Calculated properties

Q: What does HSE06 hybrid DFT give for a neutral vacant Br site (20-fold site) in orthorhombic AgBi3O4Br2 (Amm2) (supercell size: 30 atoms)?
A: The calculated max. energy gap near E_F is 2.570 eV and the calculated HOMO-LUMO gap is 0.000 eV.

Task: estimate the DFT-LDA result for a neutral vacant Mo site in orthorhombic TiMo2Ge6 (C222) (supercell size: 36 atoms).
Answer: density of electronic states g(E) within roughly 0.4 eV on either side of the Fermi level 0.415 states/eV per atom

Q: What does vdW-DF2 give for a neutral In vacancy (site 1 of 3) in ScInN2 (P4mm) (48-atom cell, from the pure elements) (remark: doubtful: it includes the strain energy of another functional's geometry)?
A: The E_form is 2.5 eV.

Task: estimate the HSE06 hybrid DFT result for a Ta atom occupying a Ge lattice site in chalcopyrite ZnGeAs2 (I-42d) (1 in every 8 substituted) (remark: doubtful).
Answer: calculated max. energy gap near E_F 0.631 eV
Experiment gives undoped ZnGeAs2 (I-42d) a band gap of 1.15 eV.

Q: What does DFT (PBEsol) give for the tetragonal IrB (100) surface (P4/nmm) (film 12.8 angstroms in thickness)?
A: The surface energy is 2.6 J m-2.

Task: estimate the DFT (PBEsol) result for the (010) surface of BiSb3Se6 (P21/m) (8.0 Å film).
Answer: surface energy 0.3 J m-2

Q: What does r2SCAN meta-GGA give for the (11-20) surface of Cd5SSe3Te (R3m) (6.5 Å film)?
A: The IP is 5.8 eV.

Q: What does DFT (PBEsol) give for the (110) surface of HfTiMoNi (P4mm) (6.7 Å film)?
A: The density of electronic states g(E) within roughly 0.2 eV on either side of the Fermi level is 1.184 states/eV per atom.